Simulation summary

LiLaRu2O6 (P4/mmm), at 10 GPa by PBE (remark: doubtful) -> spin polarization around the Fermi energy 8.67 %, largest on-site spin moment 0.287 μB
Mo2Fe (Fmmm), +3% uniaxial strain along [001] by PBE -> spin polarization around the Fermi energy 8.99 %, largest on-site spin moment 2.297 μB, uniaxial stress σ (positive in tension) 7.039 GPa
SrBeTiPb2 (P4/nmm), -1.5% biaxial strain in the (001) plane by MS2 -> spin polarization around the Fermi energy -15.59 %
Ba2NbO6Ru (P4/mmm) by PBE (remark: doubtful) -> spin polarization around the Fermi energy -40.90 %
L12 CoPd3, in the Pd3Ir lattice by PW91 -> spin polarization around the Fermi energy -68.33 %, largest on-site spin moment 2.143 μB; vs measured: unstrained CoPd3 (phase not stated): ordered moment = 1.92 μB (for Co, neutron diffraction)
ReS2Te2V (P-6m2), at a pressure of 1 GPa by LDA -> spin polarization around the Fermi energy -16.28 %
AlO3V (R32), ε_biax = +0.5% in the (0001) plane by AM05 -> spin polarization around the Fermi energy 99.98 %, largest on-site spin moment 1.825 μB
cubic CaO3Ru (Pm-3m) by PBE -> spin polarization around the Fermi energy -3.47 %, largest on-site spin moment 1.284 μB
Se6Sr2TaTi (P4/mmm) by PBE -> spin polarization around the Fermi energy 10.25 %, largest on-site spin moment 0.141 μB
Pb2TiMoO6 (Fm-3m) by PBEsol (remark: doubtful) -> spin polarization around the Fermi energy 10.05 %, largest on-site spin moment 0.258 μB
Bi2FeO6Ru (R3), ε_biax = -2% in the (0001) plane by PBE -> spin polarization around the Fermi energy 35.33 %, largest on-site spin moment 3.565 μB
Fe3O4 (F-43m) by PBEsol -> spin polarization around the Fermi energy -31.59 %, largest on-site spin moment 3.412 μB; vs measured: Fe3O4 (Fd-3m): ordered moment = 3.6 μB (single crystal, for Fe, 298 K, B (octahedral) site, possibly 1.2% Ti, room temperature uncertain)
Sr2FeNiO6 (P4/mmm), +3.38% shear strain between [001] and [100] by rSCAN (remark: doubtful) -> spin polarization around the Fermi energy 4.98 %
Mo2ReSe8W (P-6m2), ε_biax = +2% in the (0001) plane by LDA (remark: doubtful) -> spin polarization around the Fermi energy 13.34 %
TiVO4 (Cmmm) by LDA -> spin polarization around the Fermi energy 94.65 %, largest on-site spin moment 0.872 μB
CuKN2V (P-4m2), -1.5% biaxial strain parallel to (001), zero out-of-plane strain by r2SCAN (remark: doubtful) -> spin polarization around the Fermi energy 87.63 %, largest on-site spin moment 1.097 μB
MnNi2Si (P4/mmm) by PBEsol -> spin polarization around the Fermi energy -31.05 %, largest on-site spin moment 3.439 μB, total-energy difference E − E(ordered Fm-3m) 108.8 meV per atom
Cu5NiTi4 (P4/mmm), in the Ti4Co5Ni lattice by PBEsol -> spin polarization around the Fermi energy 6.57 %
VGe3 (Pm-3n), +1.5% uniaxial strain along [111] by PBE (remark: doubtful) -> spin polarization around the Fermi energy -37.45 %
C14 Laves phase Fe2Nb (P6_3/mmc) by PBEsol (remark: doubtful: the average over energy may be far from the value at the Fermi level itself, and can even change the other way) -> spin polarization around the Fermi energy 0.97 %
MnSb (P6_3/mmc) by PBEsol -> spin polarization around the Fermi energy -17.83 %, largest on-site spin moment 2.878 μB; vs measured: ordered moment = 3.3 μB (powder, for Mn, 293 K, form factor extrapolated to H = 0, neutron diffraction)
CeGa2 (P6/mmm) by PBEsol -> spin polarization around the Fermi energy 64.08 %, largest on-site spin moment 0.389 μB
Co3FeMnPt3 (Pmmm) by LDA -> spin polarization around the Fermi energy 18.40 %, largest on-site spin moment 2.713 μB
CoF6Ti (Fm-3m), in the CoZrF6 lattice by r2SCAN -> spin polarization around the Fermi energy -100 %, largest on-site spin moment 2.698 μB
FeMnPd6 (Fm-3m) by r2SCAN (remark: doubtful) -> spin polarization around the Fermi energy -40.17 %
NaNi2 (Fd-3m) by PBEsol -> spin polarization around the Fermi energy -20.52 %, Hill-averaged shear modulus GH 57.28 GPa, Young's modulus (Voigt–Reuss–Hill average) 144.0 GPa, elastic stiffness constant C11 166.1 GPa, elastic stiffness constant C12 65.07 GPa, elastic stiffness constant C44 62.27 GPa
CaCu5-type Co5La by AM05 -> spin polarization around the Fermi energy -79.50 %, largest on-site spin moment 1.430 μB; vs measured: ordered moment = 1.6 μB (for Co, 293 K, time-of-flight neutron powder diffraction)
SbSmTe (P4/nmm), in the LaSbTe lattice by WC -> spin polarization around the Fermi energy 81.00 %, largest on-site spin moment 5.509 μB
half-Heusler BiHoPt by r2SCAN (remark: doubtful) -> spin polarization around the Fermi energy -81.46 %
VFeC (P3m1) by PBEsol (remark: doubtful) -> spin polarization around the Fermi energy 13.48 %
SSeV, ultrathin sheet by LDA -> spin polarization around the Fermi energy 1.85 %
Al2O6TiY (P-3m1), sheared by +6.75% between the [1-100] and [0001] axes by PW91 -> spin polarization around the Fermi energy 100 %, largest on-site spin moment 0.838 μB